First-principles data

| crystal | symmetry | system | measured | method | result |
|---|---|---|---|---|---|
| Ta₆Fe₂Ba₃O₂₁ | C2/c | - | - | r2SCAN+U | bulk modulus B_0 144 GPa |
| Y₂Pb₂O₇ | Fd3̄m | - | - | r2SCAN, quasi-harmonic to first order | α_V/3 at 300 K (r2SCAN) 9.6 ppm/K; r2SCAN average linear TEC in the range 300–1000 K 10.8 ppm/K; average Grüneisen parameter at 300 K (r2SCAN) 1.81; thermal pressure coefficient αK_T at 300 K calculated with r²SCAN 4.44 MPa/K |
| B3 BeTe | - | (110) facet | - | r2SCAN+rVV10 | semi-local DFT electron affinity (EA) 3.13 eV; semilocal ionisation potential IP = E_vac − E_V 5.44 eV |
| TlGa₃B₄O₁₂ | R3̄c | - | - | r2SCAN+rVV10 | cell volume per atom 9.2 Å³ per atom |
| W₃Mg₃La₄O₁₈ | C2 | - | - | HSE | net magnetization 0.00 μ_B/atom |
| Ba2ThO4 | Pbam | (101) surface | - | r²SCAN | surface energy 0.78 J m-2 |
| Nb₂Sr₂O₇ | P2₁ | - | Nb2Sr2O7 (Cmc21): density 5.1 g/cm³ (X-ray density) | r²SCAN | volumetric mass density 5.17 g cm⁻³; energy above the convex hull of competing phases -10 meV per atom; cohesive energy per atom 6.51 eV/atom |
| In₂TaHf₃B₆ | P3m1 | - | - | r²SCAN | volumetric mass density 10.89 g cm⁻³; energy above the convex hull of competing phases 113 meV per atom; cohesive energy per atom 6.49 eV/atom; total density of states (TDOS) at E_F 0.33 per eV per atom |
| kyawthuite (BiSbO₄) | - | - | - | a fit to the RPA's screening (on r2SCAN's bands) | inverse screening length μ 1.39 Å⁻¹ |
| Ta₄Ti₃Ba₈O₂₄ | P3̄m1 | - | - | HSE | computed E_g^dir 3.43 eV; computed band gap in the presence of spin-orbit coupling 3.42 eV |
| MgTe₂O₅ | P4₂/nbc | ion: Mn2+ | - | a hybrid's calculation of manganese's light (HSE06 ΔSCF on r2SCAN+U's structure, scaled to measurement) | emission energy E_em of Mn²⁺ 1.6 eV |
| ThLaB₄C₂ | R3̄m | (101̄7) facet | - | r²SCAN | surface energy 1.58 J m-2 |
| AlSc₃Mn₂Mg₂Li₄O₁₂ | C2 | - | - | r2SCAN+U | energy above the convex hull of competing phases 43 meV per atom |
| Ga₃MnO₆ | P1̄ | - | - | r²SCAN | ⟨γ⟩_Wulff 0.83 J m-2; relative area of the most exposed facet family in the Wulff construction 44 %; ECS flatness 1.52; elongation of the crystal's equilibrium form 1.32; Wadell sphericity of the Wulff polyhedron 0.80; ΔE_f (5 nm particle) -1.984 eV/atom |
| InTlAuCa | Pmma | - | - | r²SCAN | formation enthalpy -0.52 eV/atom |
| ULa₂SrO₇ | Cmcm | - | - | PBE0 | cell volume per atom 16.4 Å³ per atom |